Calculations on BiVO4 (Cmmm) with PBE yield an average DOS within approximately ±0.2 eV of the Fermi level of 0.103 states/eV per atom.
Calculations on TiAl3N4 (P-43m) with WC (remark: doubtful) yield a degree of spin polarisation around E_F of 10.90 %.
With PBEsol, we obtain for 3R-CuInO2 (-2% biaxial strain in the (0001) plane) an ε_⊥ (normal to the (0001) plane) of 1.299 %.
With r2SCAN, we obtain for WMoN2 (P-6m2) (P-6m2 order with 25% unlike pairs) an average volume per atom of 10.2 Å³ per atom.
With PBE, we obtain for Mg3SSe2 (Imm2) a compression modulus of 49 GPa.
Calculations on Y2Sc2Al3N7 (R-3m) (+1.8% shear strain between [1-100] and [0001]) with PET-MAD-S 1.6 (machine-learned potential) yield a strain energy E_s of 1.537 meV atom⁻¹ and a shear stress component of 2.513 GPa.
Calculations on CdMg3S2Se2 (Cmm2) with PET-OMAD-S (machine-learned potential) yield an average volume per atom of 24.8 Å³ per atom.
With PBE, we obtain for LiHV2O6 (R3) a lowest optical-branch frequency at the BZ center (negative for an imaginary mode) of -1504 cm⁻¹.
Calculations on zinc-blende AlP (+2.4% biaxial strain in the (110) plane) with PET-MAD-S 1.6 (machine-learned potential) yield a strain energy E_s of 12.20 meV atom⁻¹ and a mean in-plane stress (negative in compression) of 3.893 GPa.
Calculations on Lu2AgTl (Fm-3m) with r2SCAN yield an average volume per atom of 23.8 Å³ per atom.
Calculations on NaRb3H4 (Pmmm) (-1% uniaxial strain along [010]) with HSE06@PBE yield a theoretical direct band gap of 3.341 eV.
Calculations on Mn2Fe3Ni7 (Fmmm) (+0.5% biaxial strain in the (001) plane) with PBEsol yield a maximum distance from Mn to its first-shell neighbors of 2.545 Å and an ε_⊥ (normal to the (001) plane) of -0.311 %.
With PBE, we obtain for MgCu2-type CaAl2 a formation energy per atom of -0.34 eV per atom. Measurements on CaAl2 (Fd-3m) find a formation enthalpy of -100 kJ/mol, or -0.346 eV/atom.
With PBE+D3(BJ), we obtain for Sb2GaP2As (P3m1) (remark: doubtful: it relaxed to a cell whose proportions differ from the given one's by over 8%) an average DOS within approximately ±0.2 eV of the Fermi level of 0.253 states/eV per atom.
Calculations on rock-salt LaAs with PBEsol yield an average volume per atom of 28.6 Å³ per atom. Experiment gives LaAs (Fm-3m) a volume of 29.09 Å³/atom (diffraction).
With LDA, we obtain for NbTiSi4 (Amm2) an average DOS within approximately ±0.2 eV of the Fermi level of 0.406 states/eV per atom.
Calculations on Nb2CoInS2 (Pm) (+3% biaxial strain in the (001) plane) with PBE yield a maximum distance from In to its first-shell neighbors of 2.986 Å.
Calculations on Li3AgAuF5 (Imm2) with PBE+D3(BJ) yield a formation energy per atom of -2.01 eV per atom.
With PBEsol, we obtain for rock-salt SnSe (Fm-3m) an average volume per atom of 26.2 Å³ per atom. Experimentally, SnSe (Fm-3m) has a volume of 27.27 Å³/atom (diffraction).
With PBEsol, we obtain for MoVC2 (P-3m1) a crystal density of 7.308 g/cc, an average nearest-neighbor distance of 2.125 Å, a length of lattice vector a of 2.867 Å, a length of lattice vector c of 5.454 Å and a ⟨d⟩ from the V site to its 6 NNs of 2.105 Å.
With PBE0, we obtain for GeBi2S4 (I-4m2) (remark: doubtful: the step to a band edge, which was taken from another method's bands, may not hold here) a theoretical bandgap of 0.00 eV.
Calculations on InGaZnO4 (R3m) (-1.2% biaxial strain in the (0001) plane) with PBEsol yield a strain energy E_s of 3.088 meV atom⁻¹ and a mean in-plane stress (negative in compression) of -3.469 GPa.
Calculations on TaNbN2 (P-6) with MACE-MPA-0 (machine-learned potential) (remark: without LO-TO splitting) yield a highest phonon wavenumber at q = 0 (without LO–TO splitting) of 573 cm⁻¹.
Calculations on Li2RhAl (F-43m) (+1.2% uniaxial strain along [110]) with MACE-MPA-0 (machine-learned potential) yield a strain energy E_s of 0.689 meV atom⁻¹ and a σ_uniaxial (tensile > 0) of 1.368 GPa.